Calculated properties

PW91 predicts that NiPd in R$\bar{3}$m, #166 has a net magnetization of 0.52 Bohr magnetons per atom.
GGA-PBEsol predicts that Pb$_{3}$In$_{2}$O$_{6}$ in I4/mmm, #139 has a formation energy per atom of -1.15 eV/atom.
GGA-PBE gives TaMo in Cmmm, #65 a volume of 16.9 A^3/atom.
r²SCAN predicts that AuIn$_{4}$ in Ccce, #68 (under biaxial strain of +2% in the (010) plane) has a N(E) within ~0.2 eV of E$_{F}$ of 0.374 states/eV per atom and a mean in-plane stress σ$_{∥}$ (positive = tensile) of 1.206 GPa.
In experiments on YNbO4 (C2/c), the optical gap is 4.3 eV (luminescence excitation spectrum). HSE06+D3(BJ) predicts that YNbO4 in P-4m2 has a calculated bandgap energy of 3.16 eV.
PBE+U gives Tl$_{4}$MnFe$_{3}$O$_{8}$ in C2/m, #12 a lattice parameter a of 14.61 Å, a b lattice parameter of 6.164 Å, a c-axis lattice parameter of 5.526 Å and a β (conventional cell) of 106.5 degrees.
PET-OMAD-S (machine-learned potential) gives δ′-niobium(III) nitride (under biaxial strain of -3% in the (10$\bar{1}$0) plane) an energy difference ΔE with respect to the unstrained lattice of 33.62 meV atom⁻¹ and a mean in-plane stress σ$_{∥}$ (positive = tensile) of -17.62 GPa.
PET-MAD-S 1.6 (machine-learned potential) gives ilmenite-type magnesium metagermanate in R$\bar{3}$, #148 (ε_[11$\bar{2}$0] = +0.75%, uniaxial) an energy difference ΔE with respect to the unstrained lattice of 0.506 meV atom⁻¹ and a longitudinal stress in uniaxial tension (+) or compression (−) of 2.258 GPa.
Experimentally, K2Te (Fm-3m) at ambient pressure has a volume of 45.15 Å³/atom (diffraction). PET-OMAD-S (machine-learned potential) gives dipotassium telluride in Fm$\bar{3}$m, #225 (1 GPa) a volume of 41.4 A^3/atom.
GGA-PBE gives B2 ScCd in Pm-3m (remark: doubtful) a N(E) within ~0.4 eV of E$_{F}$ of 0.954 states/eV per atom.
GGA-PBE gives CuPdNiGa in F-43m (at 5 GPa) a lattice parameter a of 5.883 Å, a density ρ of 9.732 g/cm³, an average nearest-neighbor distance ⟨d$_{NN}$⟩ of 2.548 Å, a minimum first-shell distance around Ga of 2.548 Å, a distance from gallium to the furthest atom in its first coordination sphere of 2.548 Å and a volume change of -2.873 %.
PBE+D3(BJ) gives Sn$_{2}$SSe$_{3}$ in P$\bar{3}$m1, #164 (under biaxial strain of -1% in the (0001) plane) a harmonic mean of the directional hole effective masses of 0.547 m₀, an energy difference ΔE with respect to the unstrained lattice of 1.945 meV atom⁻¹ and a mean in-plane stress σ$_{∥}$ (positive = tensile) of -1.262 GPa.